DFT results

Pa₂BiRb₃O₉ [P3̄m1, No. 164] / r2SCAN shifted to the HSE06 gap with spin–orbit coupling / direct absorption onset at α = 1 μm⁻¹ 3.13 eV / calculated absorption onset energy minus bandgap 0.35 eV / direct absorption onset at α = 10 μm⁻¹ 3.20 eV / 589 nm absorption coefficient due to k-conserving transitions 0.00 per μm / limiting efficiency of a 0.5-micrometre-thick solar cell based on the direct absorption spectrum 2.8 %
Zn₈Pt₂Ni [Immm, No. 71] / r2SCAN / Drude plasma frequency 5.80 eV / root-mean-square Fermi velocity 8.36 ×10⁵ m/s / resistivity–mean free path product (ρλ) 12.9 ×10⁻¹⁶ Ω m² / minimum unscreened plasma frequency 4.60 eV / ωp,max 6.57 eV / ρλ product along the best axis 10.4 ×10⁻¹⁶ Ω m²
Zn₃Ti₂Zr₄C₃ [C2/c, No. 15] / r2SCAN / shortest Ti–C bond length 2.12 Å / shortest Zr–C bond length 2.30 Å / shortest Zn–Zn bond length 2.57 Å
SnBaO₃ [R3̄, No. 148] / r2SCAN / E_hull 113 meV atom⁻¹ / cohesion energy 5.11 eV atom⁻¹ / density 6.24 g cm⁻³ / SOC-corrected formation energy -2.346 eV atom⁻¹; vs experiment: SnBaO3 (cubic, Pm-3m): density 7.24 g/cm³ (298 K)
RhHg₂KCl₈ [P1̄, No. 2] / r2SCAN+rVV10 / E_hull 28 meV atom⁻¹ / cohesion energy 2.66 eV atom⁻¹ / density 4.52 g cm⁻³ / SOC-corrected formation energy -1.099 eV atom⁻¹
Bi₂In₂K₃ [Immm, No. 71] / r2SCAN+rVV10 / centroid of the occupied Bi 6s PDOS (EF = 0) -10.84 eV / Bi 6p electron count per atom (filled states) 3.9 / centroid of the occupied Bi 6p PDOS (EF = 0) -1.98 eV
IrRuO₄ [Cmmm, No. 65] / HSE06 / largest unsigned sphere-projected magnetic moment among ruthenium sites 1.01 μB / largest unsigned sphere-projected magnetic moment among iridium sites 0.35 μB
orthorhombic AlPdY / r2SCAN / real permittivity ε′ at 633 nm -2.1 / imaginary part of the dielectric function at 633 nm 18
In₅Mg₄Ca [P4/mmm, No. 123] / r2SCAN / shortest Mg–In bond length 3.09 Å / shortest Ca–In bond length 3.35 Å
Ni₄Th₃Si₄ [Immm, No. 71] / r2SCAN / Bader volume averaged over Th sites 21.6 Å³ / Bader volume averaged over Ni sites 15.1 Å³ / Bader volume averaged over Si sites 17.4 Å³
Bi₃Al₂Ba₂ [C2/m, No. 12] / r2SCAN+rVV10 / calculated band gap with SOC 0.00 eV
Al₂Pt₈Si [C2/m, No. 12] / r2SCAN / mean Bader charge on platinum atoms -0.78 e / mean Bader charge on aluminum atoms 2.23 e / mean Bader charge on silicon atoms 1.79 e
AlPd₅Mg [P4/mmm, No. 123] / r2SCAN / real permittivity ε′ at 633 nm -3.4 / imaginary part of the dielectric function at 633 nm 19
Bi₂CaS₄ [R3̄m, No. 166] / r2SCAN+rVV10 shifted to the HSE06 gap / calculated absorption onset energy minus bandgap 0.38 eV / direct absorption onset at α = 10 μm⁻¹ 2.84 eV / 589 nm absorption coefficient due to k-conserving transitions 0.31 per μm / limiting efficiency of a 0.5-micrometre-thick solar cell based on the direct absorption spectrum 15.9 %
In₂Ru [P4/mmm, No. 123] / r2SCAN / Ru 4d electron count per atom (filled states) 7.6 / centroid of the occupied Ru 4d PDOS (EF = 0) -2.10 eV / In 5s electron count per atom (filled states) 1.0 / centroid of the occupied In 5s PDOS (EF = 0) -6.22 eV / In 5p electron count per atom (filled states) 1.9 / centroid of the occupied In 5p PDOS (EF = 0) -3.58 eV
C₃H₁₀Cl₂N₂Pt [Pbcm, No. 57] / r2SCAN+rVV10 / average volume per atom 10.1 Å³ per atom; vs experiment: volume 10.96 Å³/atom (296 K, diffraction)
Co₆Mn₅Ge [Immm, No. 71] / r2SCAN / shortest Co–Ge bond length 2.46 Å / shortest Mn–Co bond length 2.46 Å
Au₂Pt₂Ca₇ [Imm2, No. 44] / r2SCAN / volume-normalized absorption cross section of a small nanosphere in water (400–700 nm) 41 μm²/μm³ / volume-normalized absorption cross section of a small nanosphere in water (700–1350 nm) 5.4 μm²/μm³
PdZnCuO₄ [Imma, No. 74] / r2SCAN / energy offset ΔE to the next same-spin valence band 0.02 eV
Al₃Pd₂Ca [P6/mmm, No. 191] / r2SCAN / Im ε_inter at ħω = 3 eV 6.8 / Im ε_inter at ħω = 5 eV 7.4
BiHoBr₆ [C2, No. 5] / r2SCAN+rVV10 / electron effective mass m* (in-plane) 2.5 mₑ / electron effective mass for density of states calculations 6.4 mₑ / electron effective density of states (Nc) at 300 K 4.1e+20 cm⁻³ / energy offset of the second conduction band from the first 0.04 eV / hole eff. mass 1.9 mₑ / mh* (∥ layers) 1.8 mₑ
Ir₆RhCo [P4/mmm, No. 123] / r2SCAN / largest magnetic moment from the spin density integrated over an atomic sphere 2.04 μB
BaAu4Si [Cmcm] / r2SCAN / Bader volume averaged over Ba sites 24.1 Å³ / Bader volume averaged over Au sites 24.4 Å³ / Bader volume averaged over Si sites 14.4 Å³
Ba3Bi2WO9 [P-3c1] / r2SCAN / E_hull 33 meV atom⁻¹ / cohesion energy 5.34 eV atom⁻¹ / density 7.83 g cm⁻³ / SOC-corrected formation energy -2.330 eV atom⁻¹
Sc2TaRh9 [P4/mmm] / r2SCAN / shortest Rh–Rh bond length 2.70 Å / shortest Ta–Rh bond length 2.70 Å / shortest Sc–Rh bond length 2.75 Å
AuLi₃O₂ [P4₂/mnm, No. 136] / r2SCAN / mn* parallel to the (001) plane 2.3 mₑ / electron effective mass along c 0.66 mₑ
Cs3TmBi2Se6 [C2/m] / r2SCAN+rVV10 shifted to the HSE06 gap / n∞ 2.70 / electronic dielectric constant 7.30 / optical constant n at 589 nm 3.03 / long-wavelength refractive-index anisotropy 0.214 / refractive-index anisotropy at 589 nm 0.352 / direct absorption onset at α = 1 μm⁻¹ 2.85 eV
Zn₃Au₂Ba [C2/m, No. 12] / r2SCAN / enthalpy of formation -0.45 eV atom⁻¹
Sn₃Cu₂Y₂ [Cmcm, No. 63] / r2SCAN / worst-axis resistivity scaling figure of merit ρ0 × λ 69.8 ×10⁻¹⁶ Ω m²
AlFe₈Ta₂Ti [P3m1, No. 156] / r2SCAN / magnetic moment 1.26 μB/atom
MoCr4Ir [F-43m] / r2SCAN / total DOS at the Fermi energy calculated with SOC 0.96 per eV per atom
Ga₄Au₂YSr [Amm2, No. 38] / r2SCAN / shortest Ga–Ga bond length 2.57 Å / shortest Au–Ga bond length 2.74 Å / shortest Sr–Au bond length 3.06 Å / shortest Y–Ga bond length 3.06 Å